1. Al1 Ga1 In1 Sb3 (C222$_{1}$): PET-OMAD-S+D3(BJ) (machine-learned potential) (remark: without LO-TO splitting) highest phonon wavenumber at q = 0 (without LO–TO splitting) 324 cm^-1
2. hcp Fe (P6$_{3}$/mmc), +0.75% equibiaxial strain in (11-20): EAM (force field) (remark: without LO-TO splitting) highest phonon wavenumber at q = 0 (without LO–TO splitting) 208 cm^-1
3. Bi1 Na1 O6 Ti2 (P4mm): LDA+U (remark: doubtful: it relaxed to a cell whose proportions differ from the given one's by over 8%; without LO-TO splitting) highest phonon wavenumber at q = 0 (without LO–TO splitting) 813 cm^-1
4. Al2 Ga2 In1 Sb5 (R3m): PET-OMat-S (machine-learned potential) (remark: without LO-TO splitting) highest phonon wavenumber at q = 0 (without LO–TO splitting) 310 cm^-1
5. Co1 Ge1 La2 (R3m), in the unit cell of La$_{2}$CoSi: PET-OMat-S (machine-learned potential) (remark: without LO-TO splitting) highest phonon wavenumber at q = 0 (without LO–TO splitting) 269 cm^-1
6. AgRhGeS4 (Imma): r²SCAN (remark: without LO-TO splitting) highest phonon wavenumber at q = 0 (without LO–TO splitting) 410 cm^-1
7. Ca1 Cu2 Ga1 Ge1 (I4mm): GGA-PBEsol (remark: without LO-TO splitting) highest phonon wavenumber at q = 0 (without LO–TO splitting) 230 cm^-1
8. Mg1 N1 Zr3 (Pm-3m): LDA (remark: without LO-TO splitting) highest phonon wavenumber at q = 0 (without LO–TO splitting) 560 cm^-1
9. wurtzite ZnS: SG4 (remark: without LO-TO splitting) highest phonon wavenumber at q = 0 (without LO–TO splitting) 336 cm^-1 [experiment: ZnS (F-43m): highest zone-centre phonon 276.9 cm⁻¹ (inelastic neutron scattering at room temperature)]
10. Co6SiGe2 (P-62m): MACE-MPA-0 (machine-learned potential) (remark: without LO-TO splitting) highest phonon wavenumber at q = 0 (without LO–TO splitting) 354 cm^-1
11. Ca1 H1 N1 Sr1 (R3m): PET-OMAD-S (machine-learned potential) (remark: without LO-TO splitting) highest phonon wavenumber at q = 0 (without LO–TO splitting) 730 cm^-1
12. 33R-SiC (R3m), -1.5% equibiaxial strain in (0001): r²SCAN (remark: without LO-TO splitting) highest phonon wavenumber at q = 0 (without LO–TO splitting) 983 cm^-1 [experiment: unstrained SiC (3C (zinc blende), F-43m): highest zone-centre phonon 797.5 cm⁻¹ (292 K, FTIR reflectance)]